PBE+D3(BJ) gives Ga2PAs in P3m1 a computed widest gap in the density of states around EF of 0.935 eV and a computed E_LUMO − E_HOMO of 0.935 eV. In experiments on GaP0.5As0.5 (alloy, F-43m), the band gap is 2.05 eV.
HSE06 gives a germanium-on-phosphorus substitution in hexagonal GaP (1 in 18) a computed widest gap in the density of states around EF of 1.474 eV, a computed E_LUMO − E_HOMO of 0.000 eV and a maximum atom-resolved spin moment of 0.126 μB. Experimentally, GaP (P63mc) has a band gap of 2.19 eV (nanostructure, film, 10 K, photoluminescence excitation).
AM05 gives a silicon-on-phosphorus substitution (site 1 of 3) in ordered In₀.₆Al₀.₄P₀.₆As₀.₄ in Cm (16.7% Si) a computed widest gap in the density of states around EF of 0.741 eV and a computed E_LUMO − E_HOMO of 0.000 eV.
r2SCAN+rVV10 gives ordered W₀.₅Mo₀.₅SeTe in P3m1 (under +2.25% of biaxial strain in the (0001) plane) a computed widest gap in the density of states around EF of 0.759 eV and a computed E_LUMO − E_HOMO of 0.759 eV.
HSE06@PBE gives a silicon-on-antimony substitution (3-fold site) in Sb₂SSeI₂ in Pmn2₁ (1 in 8) a computed widest gap in the density of states around EF of 1.056 eV, a computed E_LUMO − E_HOMO of 1.056 eV, a total spin moment per cell of 1 μB and a maximum atom-resolved spin moment of 0.220 μB.
r²SCAN predicts that a bismuth-on-silicon substitution in zinc blende Si₀.₅Ge₀.₅ (1 in 27) has a computed widest gap in the density of states around EF of 0.527 eV and a computed E_LUMO − E_HOMO of 0.000 eV. Measurements on Si0.5Ge0.5 (alloy, amorphous) find an optical gap of 1.43 eV (film, hydrogenated a-Si,Ge:H, about 50 at.% Ge, magnetron sputtered, Tauc plot).
GGA-PBEsol gives an aluminum-on-silicon substitution (site 3 of 5) in ordered Ge₀.₅Si₂.₅N₄ in Pm (1 in 10) a computed widest gap in the density of states around EF of 3.800 eV and a computed E_LUMO − E_HOMO of 0.000 eV.
GGA-PBEsol gives a neutral H interstitial in Ga3AlGeO8 in Cm (26-atom cell) a computed widest gap in the density of states around EF of 2.552 eV and a computed E_LUMO − E_HOMO of 0.000 eV.
GGA-PBEsol gives a neutral As vacancy (next to 1 Al and 3 Ga) in CuPt-ordered GaAlAs2 in R3m (28-atom cell) a computed widest gap in the density of states around EF of 0.762 eV and a computed E_LUMO − E_HOMO of 0.000 eV.
PBE0@PBE gives the neutral helium interstitial in K₂ZrO₃ in Pnma (24-atom cell) a computed widest gap in the density of states around EF of 6.231 eV and a computed E_LUMO − E_HOMO of 6.231 eV.
HSE06 predicts that an iodine-on-tellurium substitution (site 4 of 4) in Sc₄GeTe₇ in P3̄m1 (1 in 21) has a computed widest gap in the density of states around EF of 0.851 eV and a computed E_LUMO − E_HOMO of 0.000 eV.
PBE+D3(BJ) predicts that the neutral hydrogen interstitial in ordered WS₁.₅Se₀.₅ in P3m1 (24-atom cell) has a computed widest gap in the density of states around EF of 0.505 eV and a computed E_LUMO − E_HOMO of 0.000 eV.
vdW-DF-cx gives AlN a computed widest gap in the density of states around EF of 4.283 eV and a computed E_LUMO − E_HOMO of 4.283 eV. Experiment gives it a band gap of 6.23 eV (wurtzite).
HSE06 predicts that a sheet of ScTeCl (under +1% of biaxial strain in its plane) has a computed widest gap in the density of states around EF of 1.773 eV and a computed E_LUMO − E_HOMO of 1.773 eV.
GGA-PBE predicts that an iodine-on-tellurium substitution in ordered ZnTe₀.₂₅S₀.₇₅ in P4̄3m (1 in 4) has a computed widest gap in the density of states around EF of 1.047 eV and a computed E_LUMO − E_HOMO of 0.000 eV.
HSE06@PBE gives a bismuth-on-silicon substitution (site 3 of 4) in SiO₂ in P1 (25% Bi) a computed widest gap in the density of states around EF of 4.153 eV, a computed E_LUMO − E_HOMO of 1.441 eV, a total spin moment per cell of 1 μB and a maximum atom-resolved spin moment of 0.179 μB. Experiment gives undoped SiO2 (quartz, P3121) a band gap of 9.0 eV (approximate).
HSE06 gives a neutral Ge-on-Si antisite (site 2 of 3) in Si5C2Ge3 in C2 (30-atom cell) a computed widest gap in the density of states around EF of 1.168 eV and a computed E_LUMO − E_HOMO of 1.168 eV.
r²SCAN gives ordered Mg₀.₂Hg₀.₂Zn₀.₆S in Cm a computed widest gap in the density of states around EF of 1.463 eV and a computed E_LUMO − E_HOMO of 1.463 eV.
PBE0 predicts that TiSnS₄ in P3m1 has a computed widest gap in the density of states around EF of 1.851 eV and a computed E_LUMO − E_HOMO of 1.851 eV.
r²SCAN gives β-Ga₂Se₃ a computed widest gap in the density of states around EF of 1.597 eV and a computed E_LUMO − E_HOMO of 1.597 eV. Experiment gives Ga2Se3 (Cc) a band gap of 1.96 eV (β, 300 K, indirect, electroabsorption).
HSE06 predicts that a neutral tellurium vacancy (next to 2 Bi and 1 Sb) in a sheet of BiSbSeTe₂ (20-atom cell) has a computed widest gap in the density of states around EF of 0.860 eV and a computed E_LUMO − E_HOMO of 0.860 eV.
GGA-PBE gives neutral antisite sulfur on the tin sublattice in Sr₂SnS₄ in Ama2 (28-atom cell) a computed widest gap in the density of states around EF of 1.325 eV and a computed E_LUMO − E_HOMO of 1.325 eV.
rVV10 gives neutral antisite magnesium on the germanium sublattice in MgGe₂Br₆ in P3̄m1 (36-atom cell) a computed widest gap in the density of states around EF of 2.348 eV and a computed E_LUMO − E_HOMO of 2.348 eV.
GGA-PBEsol gives a neutral native bromine interstitial in wurtzite LiBr (36-atom cell) a computed widest gap in the density of states around EF of 3.211 eV and a computed E_LUMO − E_HOMO of 0.519 eV. In the lab, undoped LiBr (rock salt, Fm-3m) shows a band gap of 7.6 eV (mostly low-temperature values).
GGA-PBE gives Y4HfZrO10 in Amm2 a computed widest gap in the density of states around EF of 4.342 eV and a computed E_LUMO − E_HOMO of 4.342 eV.
HSE06 gives a cobalt-on-chromium substitution in rhombohedral CrCl₃ (1 in 8) a computed widest gap in the density of states around EF of 3.481 eV, a computed E_LUMO − E_HOMO of 3.481 eV, a total spin moment per cell of 3 μB and a maximum atom-resolved spin moment of 3.002 μB. Measurements on undoped CrCl3 (R-3) find an optical gap of 1.76 eV (single crystal, low-temperature absorbance).
HSE06@PBE predicts that a neutral F vacancy in Cs2HfF6 in P-3 (27-atom cell) has a computed widest gap in the density of states around EF of 7.120 eV, a computed E_LUMO − E_HOMO of 1.719 eV, a total spin moment per cell of 1 μB and a maximum atom-resolved spin moment of 0.210 μB.
LDA predicts that rutile MgF₂ in P4₂/mnm has a computed widest gap in the density of states around EF of 6.709 eV and a computed E_LUMO − E_HOMO of 6.709 eV. As measured, it has a band gap of 12.0 eV.
r2SCANh gives a copper-on-zinc substitution (site 3 of 4) in MgZn₂O₃ in P3m1 (25% Cu) a computed widest gap in the density of states around EF of 0.830 eV and a computed E_LUMO − E_HOMO of 0.000 eV. When MgZn2O3 (alloy, P63mc) is measured, the band gap is 3.99 eV (film, optical transmission).
GGA-PBEsol predicts that a neutral native nitrogen interstitial in InGa₂N₃ in I4̄m2 (under +2% of biaxial strain in the (001) plane (on the ordered crystal's own axes), 30-atom cell) has a computed widest gap in the density of states around EF of 0.819 eV and a computed E_LUMO − E_HOMO of 0.000 eV.
HSE06@PBE predicts that a neutral sulfur vacancy (site 3 of 4) in ordered Mo₀.₂₅W₀.₇₅S₂ in Imm2 (24-atom cell) has a computed widest gap in the density of states around EF of 0.781 eV and a computed E_LUMO − E_HOMO of 0.781 eV. In the lab, Mo0.25W0.75S2 (alloy, P63/mmc) shows a band gap of 2.27 eV (1 layer, 300 K, scanning tunnelling spectroscopy).
r2SCAN+D3(BJ) predicts that B substituting for C in Cs2PdC2 in P-3m1 (1 in 12) (remark: doubtful) has a computed widest gap in the density of states around EF of 1.366 eV.